Calculated properties

vdW-DF-cx gives GaS in No. 194 a volume of 18.4 A^3/atom.

HSE06@PBE predicts that GeSiN2O in No. 4 has a calculated direct gap Eg,dir of 5.416 eV.

DFT (PBEsol) gives LaLuSi2O7 in No. 5 (fixed YLuSi2O7 cell) an avg. NN distance rNN of 1.732 Å and a mean La-site bond distance (CN = 6) of 2.373 Å.

PET-OMat-S (machine-learned potential) gives Al5Co2MnPtCu in No. 6 a softest optical mode frequency at q = 0 (negative if unstable) of 87.87 1/cm.

DFT (PBEsol) predicts that Pt2GeSi in No. 31 (at a pressure of 5 GPa) has a lattice parameter a of 3.607 Å, a b lattice parameter of 5.655 Å, a unit cell dimension c of 5.944 Å, a crystal density of 13.44 g/cm^3, an avg. NN distance rNN of 2.451 Å and a smallest first-neighbour distance of silicon of 2.416 Å.

DFT (PBE) predicts that Pb2TiNbO6 in No. 123 (at a pressure of 20 GPa) has a volume of 11.9 A^3/atom.

PBE+U gives Rb2CrSn3O9 in No. 194 a volume of 15.5 A^3/atom.

DFT (PBEsol) predicts that NiAgPt2 in No. 166 has a formation energy of -0.03 eV atom⁻¹.

DFT (PBEsol) gives LaCu2 in P6/mmm (-1% biaxial strain in the (11-20) plane) a lattice parameter a of 4.258 Å, a unit cell dimension c of 3.705 Å, a crystal density of 7.517 g/cm^3, an avg. NN distance rNN of 2.660 Å, a smallest first-neighbour distance of lanthanum of 3.062 Å and a longest center-to-vertex distance in the La coordination polyhedron of 3.101 Å. As measured, unstrained LaCu2 (AlB2 type, P6/mmm) has a = 4.346, c = 3.807 Å (X-ray powder diffraction).

r2SCAN meta-GGA gives CoPdSi in No. 189 (spins antiparallel between neighbouring (0001) planes) a density of states within about 0.4 eV of the Fermi energy of 0.491 states/eV per atom and a max. atomic spin moment ms of 1.255 μB.

r2SCAN meta-GGA predicts that OsAgS3 in No. 161 has a density of states within about 0.2 eV of the Fermi energy of 0.655 states/eV per atom.

DFT (PBE) gives rock-salt YBi a lattice parameter a of 6.330 Å, a crystal density of 7.801 g/cm^3 and an avg. NN distance rNN of 3.165 Å. In the lab, it shows a = 6.261 Å.

DFT (PBEsol) predicts that LaNi4Cu in P-6m2 (+0.5% uniaxial strain along [0001]) has a lattice parameter a of 4.945 Å, a unit cell dimension c of 3.949 Å, a crystal density of 8.684 g/cm^3, an avg. NN distance rNN of 2.503 Å, a smallest first-neighbour distance of nickel of 2.431 Å and a longest center-to-vertex distance in the Ni coordination polyhedron of 2.488 Å.

DFT (PBE) gives Ni3Fe in No. 12 a density of states within about 0.2 eV of the Fermi energy of 1.208 states/eV per atom, an avg. Fermi velocity vF of 2.549 10⁵ m/s, a spin polarisation of the electronic states near the Fermi level of -72.99 % and a max. atomic spin moment ms of 2.803 μB. Measurements on Ni3Fe (Cu3Au type, Pm-3m) find an ordered moment of 2.99 μB (for Fe, ordered state).

DFT (PBEsol) predicts that BaLa2Cu2O6 in No. 139 has a volume of 13.8 A^3/atom.

rSCAN gives HfVN2 in No. 187 a density of states within about 0.2 eV of the Fermi energy of 0.443 states/eV per atom and an avg. Fermi velocity vF of 3.273 10⁵ m/s.

PET-OMat-S (machine-learned potential) gives Ba2SbI in No. 156 a K0 of 18 GPa.

PBE+U predicts that Gd5Zn2Sn in No. 140 has a net spin moment of 4.81 μB per atom.

SevenNet-0 (machine-learned potential) gives Na3Cl2Br in No. 139 (ε_biax = +2% in the (110) plane) a volume of 25.3 A^3/atom.

SevenNet-0 (machine-learned potential) predicts that MgZn3S4 in No. 156 has a formation energy of -0.95 eV atom⁻¹.

GW (G0W0 from PBE) gives HfSiO4 in No. 65 (ε_biax = -1.2% in the (001) plane) a calculated direct gap Eg,dir of 3.797 eV.

DFT (PBE) predicts that a two-dimensional crystal of CdPb5O6 (remark: doubtful) has an IP of 4.57 eV.

r2SCAN meta-GGA gives NiSe in No. 131 a lattice parameter a of 3.494 Å, a unit cell dimension c of 6.069 Å, a crystal density of 6.172 g/cm^3, an avg. NN distance rNN of 2.314 Å, a smallest first-neighbour distance of nickel of 2.314 Å and a longest center-to-vertex distance in the Ni coordination polyhedron of 2.314 Å. Experimentally, NiSe (phase not stated) has a density of 7.2 g/cm³ (300 K).

WC gives GdAu2 in No. 191 (at a pressure of 3 GPa) a density of states within about 0.2 eV of the Fermi energy of 0.850 states/eV per atom, a spin polarisation of the electronic states near the Fermi level of -20.35 % and a max. atomic spin moment ms of 6.927 μB.

DFT (PBEsol) predicts that InGaAlP3 in No. 44 has a softest optical mode frequency at q = 0 (negative if unstable) of 71.60 1/cm, a mean clamped-ion dielectric constant of 9.996 and a directionally averaged long-wavelength refractive index of 3.162.

MACE-MPA-0 (machine-learned potential) predicts that HfTiO4 in No. 65 has a softest optical mode frequency at q = 0 (negative if unstable) of -188.2 1/cm.

PBE0@PBE predicts that In2SeS in P-6m2 (+2% biaxial strain in the (0001) plane) has a calculated direct gap Eg,dir of 1.528 eV.

r2SCAN meta-GGA predicts that Cd4SSeTe2 in No. 6 has a volume of 31.0 A^3/atom.

SevenNet-0 (machine-learned potential) predicts that LiBGeO4 in No. 82 (ε_biax = +2.4% in the (001) plane) has an energy relative to the unstrained structure of 4.468 meV/atom and a ⟨σ∥⟩ (tension positive) of 2.849 GPa.

DFT (PBE) predicts that NiO2 in No. 227 (ε_biax = -1% in the (001) plane) has a volume of 10.5 A^3/atom.

DFT (PBE) predicts that ScInN2 in R-3m (at 6 GPa) has a softest optical mode frequency at q = 0 (negative if unstable) of 137.2 1/cm, a mean clamped-ion dielectric constant of 9.014, a directionally averaged long-wavelength refractive index of 3.002 and a birefringence Δn (ne − no) of -0.078.

DFT-LDA gives SbNiS3 in No. 12 (at a pressure of 4.5 GPa) a density of states within about 0.2 eV of the Fermi energy of 0.470 states/eV per atom.